Crystal  Space group  Case  lab value  Functional  Remark  Result
stishovite (SiO₂)  -  -  C44 252 GPa (stishovite (rutile structure), 298 K), Poisson's ratio 0.217 (single crystal, Hill average of measured single-crystal constants), longitudinal speed of sound 11.7 km/s (stishovite, 298 K, isotropic average from elastic moduli), transverse speed of sound 7.174 km/s (polycrystal, ultrasonic), Debye temperature 1217 K (stishovite, from elastic constants, from room-temperature mean sound velocity)  PET-OMAD-S (machine-learned potential)  -  c44 236.2 GPa; highest Γ-point phonon frequency of the simulation cell 911.3 cm⁻¹; Voigt-Reuss-Hill Poisson ratio ν_VRH 0.208; aggregate compressional wave velocity VP 11.43 km s⁻¹; polycrystalline shear wave velocity 6.936 km s⁻¹; Debye temperature (elastic) 1147 K
ordered In₀.₇₅Al₀.₂₅As  P4̄m2, No. 115  -  -  PET-OMAD-S (machine-learned potential)  without LO-TO splitting  highest Γ-point phonon frequency 337 cm⁻¹
B2 RuAl  Pm-3m  -  -  WC  without LO-TO splitting  highest Γ-point phonon frequency 319 cm⁻¹
ordered ZnS₀.₅Se₀.₅  P4̄m2, No. 115  biaxially strained by -1% in the (001) plane  -  PBEsol  -  compression modulus 75 GPa
sphalerite (ZnS)  -  +3% biaxial strain in (001), no Poisson relaxation  unstrained ZnS (cubic, F-43m): electron mass 0.34 m_e  TPSS  -  electron band mass 0.17 m0
VWCS  R3m  -  -  r²SCAN  doubtful  c-axis Drude plasma frequency 4.201 eV
fluorite CdF2  Fm-3m  at 5 GPa  CdF2 (Fm-3m) at ambient pressure: electron mass 0.4 m_e  PBEsol  -  electron band mass 0.37 m0
rock-salt SrS  Fm3̄m, No. 225  biaxially strained by +1.2% in the (001) plane  -  LDA  -  hole effective mass (harmonic mean over directions) 0.493 m0; total energy per atom referenced to zero strain 3.044 meV atom⁻¹; average in-plane normal stress (+ tensile, − compressive) 1.677 GPa
rock-salt ScS  Fm-3m  -  -  r²SCAN  -  electronic density of states near the Fermi level (within about 0.2 eV) 0.518 states/eV per atom; mean Fermi velocity ⟨vF⟩ 7.495 10⁵ m/s; direction-averaged ωp 6.708 eV; directionally averaged resistivity–mean free path product 8.602 10⁻¹⁶ Ω m²
Nb3CN  R3m  -  -  PBEsol  -  in-plane ρ0 × λ (⊥ c) 8.514 10⁻¹⁶ Ω m²; ρλ along the c-axis 9.500 10⁻¹⁶ Ω m²; Voigt-Reuss-Hill Poisson ratio ν_VRH 0.309; aggregate compressional wave velocity VP 7.242 km s⁻¹; polycrystalline shear wave velocity 3.805 km s⁻¹; Debye temperature (elastic) 546.3 K
HfRuPtSi2  I-4m2  -  -  revPBE  -  V/N 15.9 Å3/atom
double perovskite Ba₂MgWO₆  -  -  -  PET-OMAD-S+D3(BJ) (machine-learned potential)  -  κl,avg (300 K) 7.486 W/(m K); lattice thermal conductivity (κxx + κyy + κzz)/3 at 300 K with one isotope per element 7.591 W/(m K)
TaTiRu₂  P4/mmm, No. 123  -  -  MACE-MPA-0 (machine-learned potential)  -  V/N 15.2 Å3/atom
TiNiSn  F4̄3m, No. 216  in the HfNiSn lattice  -  PW91  -  maximum atom-resolved spin moment 0.000 μB
Al₄As₃N  P4̄3m, No. 215  -  -  PBEsol  -  calculated Eg 0.00 eV
MgLa  Pm-3m  on the lattice of MgY  -  PBEsol  -  mean nearest-neighbour distance 3.255 Å; average La-site bond length (8 nearest neighbors) 3.255 Å